Calculated properties

When MgO6Pb2Ru in C2/m, no. 12 is calculated with DFT-PBEsol, the cell volume per atom is 12.2 Å^3/atom. When Al4CuRh3 in Im-3m, no. 229 is calculated with r²SCAN+rVV10 (remark: doubtful: it includes the strain energy of another functional's geometry), the E_form is -0.91 eV per atom. When SeSn6Te5 in C2/m, no. 12 is calculated with AM05 (remark: doubtful: it includes the strain energy of another functional's geometry), the E_form is -0.29 eV per atom. We ran hybrid DFT (HSE06) on SnO in Pca21 (at 6 GPa) and found that its calculated band-gap energy is 1.73 eV. In experiments on SnO (P4/nmm) at ambient pressure, the band gap is 0.7 eV (indirect, optical absorption). We ran N12 on Hf2ZrNi4Sb4 in I-42m and found that its conduction-band effective mass is 1.07 mₑ. When S5SeSnZr2 in P3m1, no. 156 is calculated with rVV10, the cell volume per atom is 23.7 Å^3/atom. When Ag3BiCd2O6 in C2/m, no. 12 (-1% isotropic strain within the (010) plane) is calculated with HSE12, the cell volume per atom is 15.5 Å^3/atom. We ran vdW-DF-cx on CrMo2NbO6 in R3, no. 146 (same cell size and shape as VMo2CrO6) (remark: doubtful) and found that its density of states within about 0.2 eV of the Fermi energy is 0.379 states/eV per atom, its degree of spin polarisation around E_F is -11.19 % and its maximum local spin moment is 1.095 Bohr magnetons. We ran DFT (r2SCAN) on In3AlP3Sb in Pmm2 (+2% biaxial strain in the (100) plane) and found that its E_strained − E_unstrained is 8.442 meV atom⁻¹ and its direction-averaged in-plane stress σ_ip (positive for tension) is 2.507 GPa. We ran hybrid DFT (HSE06) on TiAl2Si in I4/mmm and found that its B_0 is 127 GPa. When barium diselenide in C2/c, no. 15 is calculated with DFT (LDA), the cell volume per atom is 30.9 Å^3/atom. In the lab, it shows a volume of 33.10 Å³/atom (diffraction). When magnesium metagermanate in P2_1/m, no. 11 is calculated with DFT (LDA), the lowest zone-center optical phonon frequency (negative if imaginary) is 89.52 1/cm. We ran DFT (r2SCAN) on VMnGa in I4mm (-0.75% uniaxial strain along [001]) (remark: without LO-TO splitting) and found that its maximum zone-center phonon frequency (no LO-TO splitting) is 357 1/cm. We ran DFT (r2SCAN) on O2PSY in P3m1, no. 156 and found that its cell volume per atom is 16.1 Å^3/atom. We ran DFT-PBEsol on InGaN2 in P3m1 (at 1.5 GPa) and found that its lowest zone-center optical phonon frequency (negative if imaginary) is 103.5 1/cm, its average lattice thermal conductivity at room temperature is 83.42 W/(m·K), its in-plane (⊥ c) lattice thermal conductivity at room temperature is 90.35 W/(m·K), its lattice thermal conductivity in the c direction at room temperature is 69.56 W/(m·K) and its mean κ_lat of the monoisotopic crystal at room temperature is 87.56 W/(m·K). When MgWO4 in P21/c is calculated with DFT (LDA), the cell volume per atom is 26.7 Å^3/atom. In the lab, MgWO4 (P2/c) shows a volume of 11.00 Å³/atom (diffraction). We ran DFT (r2SCAN) on CsRbPdCl4 in Pmmm (remark: doubtful) and found that its orientationally averaged effective hole mass (harmonic average) is 4.787 mₑ. When PtSe6Sn2 in P-31m, no. 162 (+0.75% isotropic strain within the (0001) plane) is calculated with rVV10, the E_strained − E_unstrained is 0.918 meV atom⁻¹ and the direction-averaged in-plane stress σ_ip (positive for tension) is 0.781 GPa. When Ge4Si3Sn in R3m, no. 160 is calculated with hybrid DFT (HSE06), the calculated band-gap energy is 0.45 eV. When TaTi2W2 in I4/mmm, no. 139 is calculated with DFT-PBEsol, the ρ_0λ within the basal plane is 5.323 10⁻¹⁶ Ω m², the bulk resistivity × MFP, c direction is 11.70 10⁻¹⁶ Ω m², the Poisson's ratio ν_H in the Hill approximation is 0.379, the polycrystalline longitudinal sound velocity is 4.378 km s⁻¹, the v_t (polycrystal) is 1.935 km s⁻¹ and the elastic Debye temperature θ_D is 256.7 K. We ran PET-OMAD-S (machine-learned potential) on Si6Ti2W in C222, no. 21 and found that its modulus of rigidity (Hill average) is 117.0 GPa, its Young's modulus E in the Hill approximation is 282.8 GPa, its Poisson's ratio ν_H in the Hill approximation is 0.209, its polycrystalline longitudinal sound velocity is 7.224 km s⁻¹, its v_t (polycrystal) is 4.381 km s⁻¹ and its elastic Debye temperature θ_D is 604.3 K. We ran DD-PBE0 on Sr2ZrMnO6 in Fm-3m (remark: not the ground state) and found that its magnetization M is 0.30 μ_B/atom. We ran hybrid DFT (HSE06) on Al2GaInN4 in Pmm2, no. 25 and found that its E_form is -0.82 eV per atom. We ran DFT (LDA) on AgAu4Sn3 in Pmm2, no. 25 (remark: doubtful: it relaxed to a cell whose proportions differ from the given one's by over 8%) and found that its cell volume per atom is 21.2 Å^3/atom. We ran DFT (LDA) on Al2As3In3P2 in R3m, no. 160 (-0.5% isotropic strain within the (0001) plane) and found that its calculated band-gap energy is 0.30 eV. When CoGeIrTi in I-4m2, no. 119 (ε_[001] = +1%, uniaxial) is calculated with SG4 (remark: without LO-TO splitting), the maximum zone-center phonon frequency (no LO-TO splitting) is 300 1/cm. When Ba2CuNRu in P4/mmm, no. 123 is calculated with DFT-PBEsol, the B_0 is 64 GPa. We ran TPSS on Al2As5Ga2In in Cm, no. 8 (ε_biax = +2.4% in the (010) plane, all other strains zero) and found that its calculated band-gap energy is 0.46 eV. When Co4Pt in Immm, no. 71 is calculated with DFT (r2SCAN), the lowest zone-center optical phonon frequency (negative if imaginary) is 102.2 1/cm. When AlS4TlZn in I-4, no. 82 is calculated with DFT (r2SCAN), the E_form is -0.82 eV per atom. We ran r²SCAN+D3(BJ)-ATM on Ca2Cd2GeSi in Imma, no. 74 and found that its calculated band-gap energy is 0.00 eV. When Na2RuBr6 in Fm-3m is calculated with SevenNet-l3i5 (machine-learned potential), the lowest zone-center optical phonon frequency (negative if imaginary) is -57.97 1/cm.